First-principles data

rVV10 run on Tl2O3 (Ia-3) finished: ΔHf = -0.79 eV atom⁻¹; vs measured: formation enthalpy -394.6 kJ/mol (298.15 K)
SCAN run on CaNb2O6 (Pbcn) finished: ΔHf = -3.15 eV atom⁻¹; vs measured: formation enthalpy -2664 kJ/mol (powder, 298.15 K)
HSE06+D3 run on Mo2S3 (P2_1/m) finished: ΔHf = -0.83 eV atom⁻¹; vs measured: formation enthalpy -410.2 kJ/mol (298 K)
r2SCAN+D3 run on TlHgCl3 (Pnma) (remark: D3 may have made this false) finished: ΔHf = -1.02 eV atom⁻¹
vdW-DF3-opt2 run on Na2SiO3 (Cmc2_1) finished: ΔHf = -2.48 eV atom⁻¹; vs measured: formation enthalpy -371.2 kcal/mol
revPBE run on c-Zr3N4 (I-43d) finished: ΔHf = -1.32 eV atom⁻¹
revPBE+D3 run on Sr2CuO2Cl2 (I4/mmm) finished: ΔHf = -2.16 eV atom⁻¹
RPBE run on Sc5Sn3 (P6_3/mcm) finished: ΔHf = -0.65 eV atom⁻¹
r2SCAN0 run on AgInTe2 (I-42d) finished: ΔHf = -0.49 eV atom⁻¹; vs measured: formation enthalpy -115 kJ/mol (at 298 K, by electromotive force measurements)
r2SCAN+rVV10 run on alpha-Na2B4O7 finished: ΔHf = -2.55 eV atom⁻¹; vs measured: formation enthalpy -777.7 kcal/mol (298 K, crystalline)
HSE06 run on PbF2 (Fm-3m) finished: ΔHf = -2.40 eV atom⁻¹; vs measured: formation enthalpy -161.6 kcal/mol (β, 298 K)
SCAN run on Rh2TiSn (I4/mmm) finished: ΔHf = -0.83 eV atom⁻¹
PBE run on CdCl2-type MnCl2 finished: ΔHf = -1.11 eV atom⁻¹; vs measured: formation enthalpy -481.3 kJ/mol, or -1.663 eV/atom (298 K)
r2SCANh run on KAg2SbS3 (P-1) finished: ΔHf = -0.57 eV atom⁻¹
PBEsol run on hexagonal NbB2 finished: ΔHf = -0.79 eV atom⁻¹; vs measured: formation enthalpy -180 kJ/mol (give or take 0.016, one of five measurements, from −0.60 to −0.85 eV, at 298 K)
SCAN run on beta-Bi2Mo2O9 finished: ΔHf = -1.80 eV atom⁻¹
r2SCAN run on RhSi (P21/c) finished: ΔHf = -0.82 eV atom⁻¹; vs measured: RhSi (P213): formation enthalpy -122.17 kJ/mol
PBE0 run on ZrTe3O8 (Ia-3) finished: ΔHf = -1.64 eV atom⁻¹
HSEsol run on columbite-(Mn) (MnNb2O6) finished: ΔHf = -2.71 eV atom⁻¹
HSE06+D3 run on CrB-type NbB finished: ΔHf = -0.99 eV atom⁻¹
r2SCAN run on L12 ZrRh3 (Pm-3m) finished: ΔHf = -0.74 eV atom⁻¹
HSE06 run on NbF5 (C2/m) (remark: it relaxed far from the starting structure) finished: ΔHf = -3.24 eV atom⁻¹; vs measured: formation enthalpy -1810 kJ/mol, or -3.127 eV/atom (298 K)
vdW-DF-cx run on full-Heusler Ni2HfSn (Fm-3m) finished: ΔHf = -0.53 eV atom⁻¹
vdW-DF-cx run on CuV2S4 (Fd-3m) finished: ΔHf = -0.84 eV atom⁻¹